Calculated properties

At the r2SCAN level, BiHf48Mg15N16 in Fmm2, orthorhombic shows a net magnetic moment of 0.00 μB/atom. According to the study of a defect (r²SCAN, against HSE06's band edges), an O monovacancy (VO) in wolframite-type scandium tantalate has a mid-gap formation energy of an O vacancy at the oxygen-poor limit of 0.19 eV. At the an estimate of Ce³⁺'s light (r²SCAN+U ΔSCF and a learned potential's force constants, scaled to measurement) level, GdCl3 (gadolinium chloride) in Cmcm, orthorhombic shows an estimated energy of Ce³⁺'s 5d-4f emission of 3.24 eV. At the r2SCAN level, the (010) surface of anhydrite II (calcium sulfate) shows a surface energy of 0.45 J/m2. According to r²SCAN+rVV10, an Al2MgN4Si(210) slab in Pmn2_1, orthorhombic has a semilocal ionisation energy of 6.16 eV and a semilocal electron affinity of 1.28 eV. At the QSGW level, ordered Hg0.75Cd0.25Se in Pmn2_1, orthorhombic shows a calculated band gap of 0.51 eV. According to r²SCAN+rVV10, Mg3Se2Te in Cc, monoclinic has a share of the equilibrium shape on its main form of face of 32 % and a sphericity of the equilibrium shape of 0.904. According to HSE06, Gd8IrLu7O24 in P-1, triclinic has a density of 9.37 g/cm³ and an energy above competing phases of 68 meV/atom. According to r²SCAN, against HSE06's band edges, a Rb dopant on a La site (RbLa) in La3O6Y in R-3, rhombohedral has a defect's deepest level, from the nearer band edge of 1.29 eV. At the r2SCAN level, AlFeU in Amm2, orthorhombic shows a volume of 17.4 Å³/atom. At the PET-MAD, by classical dynamics at 300 K level, NiZnGa in P42/mmc (temperature: 1600) shows a linear thermal expansion at 300 K in dynamics under a universal potential of 12.4 10⁻⁶/K. At the r²SCAN+rVV10 level, a Ba2F5(010) slab in Ibam, orthorhombic shows a surface energy of 0.50 J/m2. According to r2SCAN, HfN4O2Sc5 in C2/m, monoclinic has a volume of 11.3 Å³/atom. At the the study of a defect (r²SCAN+rVV10, against HSE06's band edges) level, interstitial Li in Bi2OS2 in P4/nmm shows a defect's formation energy in mid-gap, under the growth that favours it of 0.64 eV and an interstitial's formation energy in mid-gap, from its element of -1.39 eV. At the r2SCAN level, the (001) surface of Er2Os in Pnma shows a work function of 3.20 eV. At the the study of doping limits (r²SCAN+rVV10, against HSE06's band edges) level, ordered Mg0.8Zn0.2Se in Cmc2_1, orthorhombic shows a p-type doping limit above the valence-band top of 0.16 eV and a n-type doping limit below the conduction-band bottom of 0.06 eV.